ZrTi2O6 (zirconium titanium oxide) (P1, no. 1) by r²SCAN -> average volume per atom 10.9 Å³/atom
CuMg2InSe4 (copper magnesium indium selenide) (I-42m, no. 121) by r2SCAN+rVV10 -> average LO phonon energy 32 meV
AgZnGaSe3 (silver zinc gallium selenide) (Cm, no. 8) by Boltzmann equation in r2SCAN -> Wigner coherence term as a fraction of the total lattice thermal conductivity at 300 K (r2SCAN, Boltzmann transport) 4.54 %, lattice thermal conductivity anisotropy ratio κ_max/κ_min at 300 K (BTE, r2SCAN) 1.43, lowest directional κL at 300 K (r2SCAN, phonon BTE) 1.88 W/m-K, ⟨Γ/ω⟩ (phonon BTE, r2SCAN, 300 K) 3.09 %, lattice thermal conductivity (κxx + κyy + κzz)/3 at 300 K (r2SCAN, BTE) 2.17 W/m-K
Sc4SiS2 (Cmcm, no. 63) by r2SCAN, for the best-conducting or the mean polarisation (remark: above a zero of ε1 at 1.81 eV that is too damped to count) -> first plasmon energy Ep (best-conducting or mean polarisation) 17.56 eV
CdI2-type SiS2 (P-3m1) by vdW-DF3-opt2 -> D_calc 2.82 g cm⁻³, energy above the lowest-energy combination of other phases 48 meV atom⁻¹ [expt.: SiS2 (orthorhombic, Ibam): density 2.02 g/cm³]
dizirconium silicide (I4/mcm, no. 140) by optB86b-vdW -> average volume per atom 19.2 Å³/atom [expt.: volume 19.29 Å³/atom (diffraction)]
(3 0 1)-oriented Ag2RbAsS4 surface (I-42m, no. 121) by r²SCAN -> surface energy γ 0.24 J/m^2
Zr3ZnC (zirconium zinc carbide) (Cmcm, no. 63) by r²SCAN -> electrical resistivity of a square nanowire 8 nm wide at 300 K (r2SCAN, with any SOC correction) 41.7 μΩ cm, electron transport relaxation time τtr at 300 K (Drude model, r2SCAN, incl. any SOC correction) 8.1 fs, phonon-limited resistivity at 77 K from the Ziman formula (r2SCAN, including any spin-orbit correction) 9.62 μΩ cm, unscreened free-carrier plasma energy (r2SCAN meta-GGA, any SOC correction included) 3.15 eV, (1/ρ)(dρ/dT) of the phonon-limited resistivity at 300 K in r2SCAN with any SOC correction 0.371 % per K, resistivity anisotropy ρ_max/ρ_min 2.79
Cu2ZnGeTe2S2 (P1) by HSE -> magnetic moment per atom 0.00 Bohr magnetons per atom
SrGa2As2 (P2/m) by r²SCAN -> average volume per atom 24.4 Å³/atom
InSbTe4 (C2/m, no. 12) by vdW-DF-cx -> calculated Eg 0.00 eV
Ga3Cu3Te4Se2 (C2, no. 5) by r2SCAN+rVV10 -> max. principal κL (300 K, BTE, r2SCAN) 7.58 W/m-K
Na3TiF6 (sodium titanium fluoride) (P2_1/c, no. 14) by r2SCAN+U (remark: the magnetic order is undecided) -> magnetic moment per atom 0.10 Bohr magnetons per atom
ReRu3 (P63/mmc) by r²SCAN -> D_calc 14.77 g cm⁻³, energy above the lowest-energy combination of other phases -29 meV atom⁻¹, cohesive energy (E_coh) 6.70 eV/atom, Fermi-level density of states 0.64 per eV per atom
Np2Ni3Si5 (neptunium nickel silicide) (Ibam, no. 72) by r²SCAN -> bulk elastic modulus 139 GPa
Ti3CrAl2 intermetallic (P-3m1, no. 164) by r²SCAN -> shear modulus μ 83 GPa, Young's modulus of elasticity 198 GPa
Zn2NCl (Pna21) by an optimally tuned hybrid with spin-orbit coupling -> calculated Eg 4.13 eV [expt.: band gap 3.21 eV]
CoIr2 intermetallic (Immm, no. 71) by r2SCAN, with independent particles -> thin-film extinction coefficient (k) at λ = 193 nm 2.00, thin-film refractive index (n) at λ = 193 nm 1.03, thickness giving an optical density (OD) of 3 at a wavelength of 193 nm 56 nm
Ti3Al2 (R-3m), (0001) surface by r²SCAN -> surface energy γ 2.13 J/m^2
Ba2LaMn3O7 (barium lanthanum manganese oxide) (Pmmm, no. 47) by r2SCAN, quasi-harmonic to first order -> αV/3 at 300 K (r2SCAN) 12.6 10⁻⁶/K, mean linear CTE (300–1000 K, r2SCAN) 13.9 10⁻⁶/K, Grüneisen γ (300 K, r²SCAN) 1.79, r2SCAN thermal pressure coefficient at 300 K 4.48 MPa/K
Fe8Ga2Ge (iron gallium germanide) (C2/m, no. 12), (1 1 2) facet by r²SCAN -> E_vac − EF 4.66 eV
BiZrO4 (bismuth zirconium oxide) (P-1, no. 2) by r2SCAN+rVV10 -> bulk elastic modulus 152 GPa
Cu2CdGeTe3S (Cm) by r2SCAN+rVV10 -> bulk elastic modulus 59 GPa
SrSb4O11 (P6_322, no. 182) by r²SCAN -> heat of formation -1.75 eV/atom